Calculated properties

| Crystal | Symmetry | System | Method | Remark | Result | measured |
|---|---|---|---|---|---|---|
| ordered In0.5Al0.5Sb | R3m | uniaxial strain ∥ [0001]: -2% | HSE06@PBE | - | computed band gap 0.87 eV | - |
| titanium nitride | - | uniaxial strain ∥ [001]: -1.5% | PET-OMat-S (machine-learned potential) | without LO-TO splitting | maximum zone-center phonon frequency (no LO-TO splitting) 527 1/cm | - |
| B2NP | R3m | (0001) plane strained biaxially by +0.75% | GGA-PBE | - | out-of-plane strain normal to (0001) -0.175 % | - |
| wurtzite GaAs | P63mc | - | PBE+D3 | - | volume 23.5 Å^3/atom | GaAs (F-43m): volume 22.59 Å³/atom (diffraction) |
| SnSi2O6 | C2/c | (100) plane strained biaxially by -0.5% | GGA-PBEsol | - | volume 12.2 Å^3/atom | - |
| indium oxide | R-3c | cell parameters taken from Ti2O3 | DFT-LDA | without LO-TO splitting | maximum zone-center phonon frequency (no LO-TO splitting) 862 1/cm | unstrained In2O3 (cubic bixbyite, Ia-3): highest zone-centre phonon 636.2 cm⁻¹ (single crystal, 10 K, Raman spectroscopy) |
| PtNi5 | Pmmm | - | DFT-LDA | - | net magnetization 0.58 μB/atom | - |
| CuSn | R-3m | - | rSCAN | - | DOS near EF (about ±0.2 eV) 0.347 states/eV per atom; average electron speed at the Fermi level 12.56 10⁵ m/s | - |
| MnCoNi6 | P4/mmm | - | GGA-PBE | - | DOS near EF (about ±0.2 eV) 1.100 states/eV per atom; spin polarization near EF -63.56 %; largest atomic spin magnetic moment 3.179 μB | - |
| BaZnOSe | Pm | (001) plane strained biaxially by -1.5% | PW91 | - | hole eff. mass (directional harmonic avg.) 0.627 m0 | - |
| Mn2Fe4CdPb | R-3m | - | TPSS | - | DOS near EF (about ±0.2 eV) 1.138 states/eV per atom; spin polarization near EF -45.42 %; largest atomic spin magnetic moment 2.755 μB | - |
| ordered In0.5Ga0.5AlO3 | R3 | - | SevenNet-l3i5 (machine-learned potential) | - | volume 10.0 Å^3/atom | - |